{"compound": "Ba4HgSnS6", "space_group": "P-3m1", "method": "PBEsol", "computed lowest direct bandgap [eV]": 1.297}
{"compound": "tungsten molybdenum oxide (W₃MoO₈)", "system": "two-dimensional structure", "method": "PW91", "E_vac − E_VBM [eV]": 6.49}
{"compound": "Al₄In₂Sb₃As₃", "space_group": "Cm, monoclinic", "method": "r²SCAN", "remark": "doubtful", "directionally averaged hole effective mass (harmonic mean) [m₀]": 0.358}
{"compound": "CdInGaO4", "space_group": "Imma", "method": "PBE", "average volume per atom [Å³/atom]": 13.2}
{"compound": "Zr₂CTl", "space_group": "P6₃/mmc, hexagonal", "system": "at the lattice parameters of Zr₂CSn", "method": "PBEsol", "density of electronic states g(E) within roughly 0.2 eV on either side of the Fermi level [states/eV per atom]": 0.312, "G_VRH [GPa]": 89.23, "VRH Young's modulus [GPa]": 222.7, "elastic stiffness constant C11 [GPa]": 281.1, "elastic stiffness constant C12 [GPa]": 83.97, "elastic stiffness constant C13 [GPa]": 83.16}
{"compound": "β-Sn3N4", "space_group": "P63/m", "method": "PBE", "lowest ω_opt(Γ) (< 0 if imaginary) [cm⁻¹]": 57.01}
{"compound": "In₂CuSe₃Br", "space_group": "P1, triclinic", "system": "uniaxial strain ε = -1% along [100]", "method": "PBE", "m_e* [m₀]": 0.16}
{"compound": "V₃PdCu₃Mg intermetallic", "space_group": "P4mm, tetragonal", "system": "-2.4% (001) biaxial strain", "method": "PBEsol", "remark": "doubtful: the average over energy may be far from the value at the Fermi level itself, and can even change the other way", "density of electronic states g(E) within roughly 0.2 eV on either side of the Fermi level [states/eV per atom]": 0.623}
{"compound": "Ru₂PtNi intermetallic", "space_group": "P3m1, trigonal", "method": "PBEsol", "density of electronic states g(E) within roughly 0.2 eV on either side of the Fermi level [states/eV per atom]": 1.273, "Fermi-surface average of v_F [10⁵ m/s]": 3.192}
{"compound": "A15 SnNb₃", "system": "under 9 GPa", "method": "PBEsol", "lattice constant a [Å]": 5.178, "calculated density [g/cm³]": 9.509, "average nearest-neighbor distance [Å]": 2.665, "shortest center-to-vertex distance in the Sn coordination polyhedron [Å]": 2.894, "first-shell Sn bond distance (max.) [Å]": 2.894, "relative volume change [%]": -4.561, "experimental value": "SnNb3 (Pm-3n) at ambient pressure: a = 5.289 Å, density = 8.91 g/cm³ (x-ray lattice parameters)"}
{"compound": "Zn₂SSe", "space_group": "Pmn2₁, orthorhombic", "method": "PBEsol", "remark": "without LO-TO splitting", "maximum zone-center phonon frequency (no LO-TO splitting) [cm⁻¹]": 320}
{"compound": "Mn₃Fe₉Co₄ intermetallic", "space_group": "Pmmm, orthorhombic", "system": "uniaxial strain ε = +0.75% along [001]", "method": "PBE", "lattice constant a [Å]": 5.651, "unit-cell parameter b [Å]": 5.654, "lattice parameter c [Å]": 5.722, "calculated density [g/cm³]": 8.204, "average nearest-neighbor distance [Å]": 2.455, "shortest center-to-vertex distance in the Co coordination polyhedron [Å]": 2.457}
{"compound": "Cd₆S₄TeSe", "space_group": "R3, rhombohedral", "method": "Stillinger-Weber (force field)", "lowest ω_opt(Γ) (< 0 if imaginary) [cm⁻¹]": 81.60}
{"compound": "PdAg₂Sn intermetallic", "space_group": "Fm3̄m, cubic", "method": "PET-OMat-S (machine-learned potential)", "elastic stiffness constant C11 [GPa]": 79.24, "elastic stiffness constant C12 [GPa]": 98.27, "elastic stiffness constant C44 [GPa]": 49.21}
{"compound": "rocksalt SrTe", "space_group": "Fm3̄m, cubic", "system": "uniaxial strain ε = -1% along [111]", "method": "PBE", "one-third of the trace of the high-frequency dielectric tensor": 5.955, "n_∞ (orientational average)": 2.440, "birefringence (n_e − n_o)": -0.005, "experimental value": "unstrained SrTe (Fm-3m): refractive index = 2.408 (at 589 nm)"}
{"compound": "zinc selenide (ZnSe)", "space_group": "P4₂/mnm, tetragonal", "method": "PET-OMat-S (machine-learned potential)", "G_VRH [GPa]": 19.42, "VRH Young's modulus [GPa]": 51.76, "elastic stiffness constant C11 [GPa]": 67.80, "elastic stiffness constant C12 [GPa]": 42.38, "elastic stiffness constant C13 [GPa]": 36.52, "elastic stiffness constant C33 [GPa]": 103.0, "experimental value": "ZnSe (F-43m): shear modulus = 29.1 GPa, Young's modulus = 70 GPa"}
{"compound": "CdCuO2", "space_group": "P4/mmm", "method": "PBE+D3(BJ)", "density of electronic states g(E) within roughly 0.2 eV on either side of the Fermi level [states/eV per atom]": 0.194, "Fermi-surface average of v_F [10⁵ m/s]": 6.108}
{"compound": "indium aluminum arsenide (InAl₃As₄)", "space_group": "Cm, monoclinic", "system": "uniaxial strain ε = -2% along [001]", "method": "PBEsol", "computed energy gap [eV]": 1.15}
{"compound": "K2MnF4", "space_group": "I4/mmm", "system": "+1% biaxial strain in the (001) plane", "method": "HSE06", "computed energy gap [eV]": 4.71}
{"compound": "niobium zirconium molybdenum oxide (Nb₂ZrMoO₈)", "space_group": "Pmm2, orthorhombic", "method": "PBEsol", "remark": "doubtful", "net spin moment [Bohr magnetons per atom]": 0.00}
{"compound": "Bi₄PO₄I", "space_group": "C2/m, monoclinic", "method": "SevenNet-l3i5 (machine-learned potential)", "average volume per atom [Å³/atom]": 20.5}
{"compound": "rock-salt InP", "space_group": "Fm-3m", "method": "r²SCAN", "density of electronic states g(E) within roughly 0.2 eV on either side of the Fermi level [states/eV per atom]": 0.510, "Fermi-surface average of v_F [10⁵ m/s]": 6.998}
{"compound": "mercury zinc telluride (HgZnTe₂)", "space_group": "P3m1, trigonal", "method": "Stillinger-Weber (force field)", "average volume per atom [Å³/atom]": 30.9}
{"compound": "HfZr₂Ni₃Al₃ intermetallic", "space_group": "Amm2, orthorhombic", "system": "+4.5% (001) biaxial strain", "method": "PBE", "first-shell Hf bond distance (max.) [Å]": 3.054, "(001) out-of-plane strain [%]": -3.954}